Simulation summary

[r²SCAN] ReFeO4 (#2): net magnetization = 0.00 Bohr magnetons per atom
[GGA-PBE] NaH (#225): atomic volume = 14.1 Å^3/atom [experimental value: volume 14.53 Å³/atom (diffraction)]
[r2SCAN+rVV10] W2KrTe4 (#164): volumetric mass density = 8.17 g/cc, decomposition energy ΔE_d (compound minus competing phases) = 46 meV/atom, cohesive energy (E_coh) = 3.90 eV per atom
[r2SCAN+rVV10] BiAuBa2 (#139): ΔH_f = -0.99 eV per atom
[optB86b-vdW] 2H-PbI2 (#164): volumetric mass density = 6.05 g/cc, decomposition energy ΔE_d (compound minus competing phases) = -630 meV/atom [experimental value: density 6160 kg/m³ (hexagonal, 298 K)]
[HSE] Cu4BS3 (#148): net magnetization = 0.00 Bohr magnetons per atom
[HSE] CdAs2O6 (#162): computed minimum direct band gap = 4.64 eV
[GGA-PBE] RuLa (#221): ΔH_f = -0.02 eV per atom
[r2SCAN+U] Li2MnVF6 (R3): site magnetic moment (max.) = 4.26 Bohr magnetons, μ_0M = 0.00 T, energy by which FM order is favored over the best competing order = -47 meV per magnetic atom
[r²SCAN] NiF4 (#12): atomic volume = 11.7 Å^3/atom
[GGA-PBE] BeIr2LaSi (#129): net magnetization = 0.00 Bohr magnetons per atom
[r²SCAN] OsWB (#12): ΔH_f = -0.19 eV per atom
[HSE06+D3] Tl2CuCoFeS4 (P4222): computed minimum direct band gap = 1.84 eV, volumetric mass density = 5.93 g/cc
[r2SCAN+U] WCl3 (#167): net magnetization = 0.00 Bohr magnetons per atom
[GGA-PBE] A15 Nb3Si (#223): net magnetization = 0.00 Bohr magnetons per atom
[r2SCAN+rVV10] K2TeI6 (#225): computed bandgap energy = 1.36 eV [experimental value: K2TeI6 (P21/c): optical gap 1.38 eV (optical)]
[derived from VASP (r2SCAN) and from the RPA on formation and cohesion (on r2SCAN's orbitals)] VKN2 (#122): formation energy difference (RPA − DFT) = 0.27 eV per atom
[r²SCAN] WCoB (Pnma): volumetric mass density = 13.92 g/cc, cohesive energy (E_coh) = 6.67 eV per atom, density of states at the Fermi energy = 0.20 per eV per atom [experimental value: density 13.69 g/cm³]
[r²SCAN] AgInF4 (I41/a): ΔH_f = -2.22 eV per atom
[rev-vdW-DF2] LaTl2Br5 (#62): volumetric mass density = 6.05 g/cc, decomposition energy ΔE_d (compound minus competing phases) = -29 meV/atom [experimental value: LaTl2Br5 (Pnma): density 5.98 g/cm³ (single crystal, Ce-doped)]
[r²SCAN] La3Co2Sn7 (Cmmm): volumetric mass density = 7.64 g/cc, decomposition energy ΔE_d (compound minus competing phases) = 4 meV/atom, cohesive energy (E_coh) = 4.22 eV per atom, density of states at the Fermi energy = 0.60 per eV per atom
[r²SCAN] IrEu2Li (#225): site magnetic moment (max.) = 6.77 Bohr magnetons, μ_0M = 1.78 T, magnitude of the spin polarisation of the Fermi-level density of states = 72 %, energy by which FM order is favored over the best competing order = 10 meV per magnetic atom
[HSE] HfGeO4 (I41/a): computed minimum direct band gap = 6.40 eV, computed E_g^SOC = 6.22 eV, volumetric mass density = 8.46 g/cc, decomposition energy ΔE_d (compound minus competing phases) = -17 meV/atom
[PBE+U linear response, Monte Carlo] MnO (Pa-3), transition: Néel: Néel temperature from linear-response theory = 566 K [experimental value: MnO (Fm-3m): Néel temperature 118 K (by neutron diffraction, on a single crystal)]